DFT results

Crystal & Symmetry & System & Theory & Remark & Result & measured \\
\hline
CeRu2Si2 & I4/mmm & - & DFT-PBE & - & largest local magnetic moment (spin contribution) 0.441 μB & - \\
H2NiO2 & P-3m1 & sheet, 4 layers & r2SCAN+rVV10 & - & largest local magnetic moment (spin contribution) 1.687 μB & - \\
BiSbSe3 & R3m & Ge substituting for Sb, 1 in 7 & PBE0 & - & largest local magnetic moment (spin contribution) 0.055 μB & - \\
CoMnF₄ & Cmmm & (100) face, 10.1 Å film & DFT-r2SCAN & not the ground state; doubtful: the run may have ended in a false, metastable or unconverged electronic or spin state & largest local magnetic moment (spin contribution) 4.236 μB & - \\
VTiSr₂O₆ & P4/mmm & - & DFT-PBE & doubtful: the smearing may have much effect on the result & largest local magnetic moment (spin contribution) 0.818 μB & - \\
CuCaF₄ & I4/mcm & - & revPBE+D3 & - & largest local magnetic moment (spin contribution) 0.680 μB & - \\
B2 FeV & - & (110) face, 6.1 Å film & DFT-PBE & doubtful & largest local magnetic moment (spin contribution) 0.374 μB; degree of spin polarisation around EF -12.91 % & - \\
ZnMnS₂ & - & slab cut parallel to the (110) plane, about 7 Å thick ({100} on the underlying cubic axes) & DFT-HSE06 & - & largest local magnetic moment (spin contribution) 4.329 μB & - \\
Nb₂Ta₂Y₄O₁₅N & P1 & - & DFT-PBEsol & - & largest local magnetic moment (spin contribution) 0.514 μB & - \\
spinel iron(II) orthogermanate & - & - & DFT-PBEsol & - & largest local magnetic moment (spin contribution) 3.560 μB & ordered moment = 3 μB (for Fe, give or take 0.1, in a non-coplanar order with six propagation vectors, by neutron diffraction, on a single crystal) \\
Na4Li2MnCl8 & I4/mmm & - & DFT-r2SCAN & - & largest local magnetic moment (spin contribution) 4.455 μB & - \\
chromium(III) nitride & I4/mmm & - & r2SCAN+rVV10 & - & largest local magnetic moment (spin contribution) 2.283 μB & CrN (orthorhombic antiferromagnetic, Pnma): ordered moment = 2.36 μB (for Cr, neutron diffraction) \\
CoFeCrScO₆ & R3 & - & DFT-r2SCAN & - & largest local magnetic moment (spin contribution) 3.874 μB; mixing energy relative to Cr₂FeCoO₆ and Sc₂FeCoO₆ in the R3 structure -31.38 meV atom⁻¹ & - \\
ZnCr2Se4 & Fd-3m & - & DFT-PBE & - & largest local magnetic moment (spin contribution) 2.966 μB & ordered moment = 3 μB (for Cr, 4.2 K) \\
alpha-titanium(III) bromide & - & nanosheet, 1 layer & r2SCAN+rVV10 & - & largest local magnetic moment (spin contribution) 0.892 μB & - \\
WMoSTe3 & P-3m1 & neutral W vacancy, 36-atom cell & DFT (LDA) & - & largest local magnetic moment (spin contribution) 0.000 μB & - \\